Formula & Symmetry & Case & lab value & Functional & Remark & Result \\
\hline
bismuthinite (bismuth sulfide) & - & - & formation enthalpy = -143.1 kJ/mol (298 K, tabulated standard enthalpy of formation) & rev-vdW-DF2 & doubtful: it includes the strain energy of another functional's geometry & enthalpy of formation -0.50 eV atom⁻¹ \\
Ta6CN2 & P-31m, trigonal & - & - & WC & - & DOS near E_F (about ±0.2 eV) 0.324 states/eV per atom \\
ordered Cd0.5Zn0.5S0.75Te0.25 & R3m, rhombohedral & - & - & DFT-HSE06 & - & calculated direct band gap 0.518 eV \\
CdCN2 (cadmium cyanamide) & R-3m, rhombohedral & - & - & GLLB-SC & - & calculated VBM–CBM gap 3.99 eV \\
Al3PAs2 & Pmm2, orthorhombic & - & - & DFT-PBEsol & - & mean atomic volume 22.0 Å3/atom \\
LaInO3 (lanthanum indate) & P21/m, monoclinic & - & - & HSE12s & - & calculated VBM–CBM gap 4.01 eV \\
Nb5Ir & Cmmm, orthorhombic & - & - & DFT-HSE06 & - & enthalpy of formation -0.35 eV atom⁻¹ \\
cubic tantalum carbide & - & -1.5% biaxial strain in the (110) plane, other dimensions held & - & DFT-HSE06 & - & wavenumber of the lowest-lying optical phonon at the Brillouin zone centre (negative if imaginary) 589.4 cm-1 \\
Cu2NiSiO4 & P2/m, monoclinic & +1.6% uniaxial strain along [001] & - & PBEsol+U & - & largest local magnetic moment (spin contribution) 1.719 Bohr magnetons \\
SiC & Imm2 & - & SiC (3C, F-43m): smallest direct gap = 6.0 eV (298 K) & LC-ωPBE & - & calculated direct band gap 7.798 eV \\
Ca4BiS2Br & I4/mmm & - & - & rVV10 & - & mean atomic volume 27.6 Å3/atom \\
ordered In0.5AlGa0.5PBi & Amm2, orthorhombic & - & - & DFT-HSE06 & - & mean atomic volume 27.0 Å3/atom \\
Ge9C & R3m, rhombohedral & - & - & SevenNet-l3i5 (machine-learned potential) & - & polycrystalline shear modulus in the Voigt-Reuss-Hill approximation 25.53 GPa; polycrystalline Young's modulus (Hill) 67.88 GPa; elastic stiffness constant C11 93.09 GPa; elastic stiffness constant C12 47.21 GPa; elastic stiffness constant C13 49.72 GPa; elastic stiffness constant C33 122.2 GPa \\
Y3Lu3WO12 & R3, rhombohedral & - & - & BEEF-vdW & doubtful & orientationally averaged effective hole mass (harmonic average) 2.187 m₀ \\
In6PSb3As2 & C2, monoclinic & - & - & DFT-PBEsol & - & polycrystalline shear modulus in the Voigt-Reuss-Hill approximation 23.72 GPa; polycrystalline Young's modulus (Hill) 61.40 GPa; ω_max(Γ) of the simulation cell 292.8 cm-1; alloy formation enthalpy from the C222 parent compounds In6PAs5 and In6PSb5 7.122 meV/atom; Poisson's ratio (Voigt–Reuss–Hill average) 0.294; empirical Vickers hardness estimate 3.582 GPa \\
TiIrRhIn & I-4m2, tetragonal & +1% biaxial strain in the (001) plane, other dimensions held & - & PET-OMAD-S (machine-learned potential) & - & wavenumber of the lowest-lying optical phonon at the Brillouin zone centre (negative if imaginary) 131.6 cm-1 \\
AgInCl3Br & P1, triclinic & - & - & DFT-HSE06 & - & calculated direct band gap 3.823 eV \\
Mo2SiGe & Pmmm & - & - & DFT-PBEsol & - & mean atomic volume 14.7 Å3/atom \\
MgGeO3 & Pmma & - & MgGeO3 (R-3): highest zone-centre phonon = 719 cm⁻¹ (powder, 293 K, Raman spectroscopy) & PET-OMat-S+D3(BJ) (machine-learned potential) & without LO-TO splitting & highest optical phonon frequency at Γ 846 cm-1 \\
Mg3Zn3S2Te3Se & Cm, monoclinic & +2% uniaxial strain along [010], other dimensions held & - & DFT-HSE06 & - & calculated VBM–CBM gap 2.45 eV \\
LiYAuIn & F-43m, cubic & - & - & DFT (LDA) & - & mean atomic volume 18.7 Å3/atom \\
TiSiO4 (titanium orthosilicate) & I-4, tetragonal & +1% biaxial strain in the (001) plane & - & DFT-PBEsol & - & calculated direct band gap 4.247 eV \\
ordered Ta0.5Nb0.5Co2Al3 & I4/mmm, tetragonal & +0.5% biaxial strain in the (100) plane & - & DFT-r2SCAN & - & mean atomic volume 13.1 Å3/atom \\
La2PTe & R-3m, rhombohedral & on the lattice of La2AsTe & - & DFT-PBEsol & - & resistivity–mean free path product in the basal plane 20.05 10⁻¹⁶ Ω m²; product of resistivity and electron mean free path along the c direction 33.44 10⁻¹⁶ Ω m² \\
Na2In2TeSe3 & C2 & - & - & DFT-PBEsol & - & calculated VBM–CBM gap 1.35 eV \\
CdGeBi2 & I-42d, tetragonal & on the lattice of CdPbBi2 & - & DFT-PBEsol & - & DOS near E_F (about ±0.2 eV) 0.200 states/eV per atom \\
Mg3SnS2Te2 & P3m1, trigonal & at 6 GPa & - & GW (G0W0 from HSE06) & - & calculated direct band gap 1.986 eV \\
ordered Al0.4Sc0.6N & C2/m, monoclinic & - & - & r2SCAN+rVV10 & - & calculated direct band gap 1.839 eV \\
AuZn4 & Immm, orthorhombic & on the lattice of AuAg4 & - & DFT-r2SCAN & - & DOS near E_F (about ±0.2 eV) 0.320 states/eV per atom \\
ordered In0.25Al0.75P & Pmm2, orthorhombic & - & - & GFN1-xTB (tight binding) & - & wavenumber of the lowest-lying optical phonon at the Brillouin zone centre (negative if imaginary) 67.54 cm-1 \\
Pb2MgSn2S5 & R-3m & - & - & PET-OMat-S (machine-learned potential) & - & elastic stiffness constant C44 40.09 GPa; Poisson's ratio (Voigt–Reuss–Hill average) 0.294; longitudinal acoustic velocity (polycrystalline average) 3.972 km/s; S-wave velocity of the polycrystalline material 2.147 km/s; θ_D from elastic constants 246.1 K \\
HfTa3C2N2 & P3m1 & - & - & RPA@r2SCAN & - & enthalpy of formation -0.72 eV atom⁻¹ \\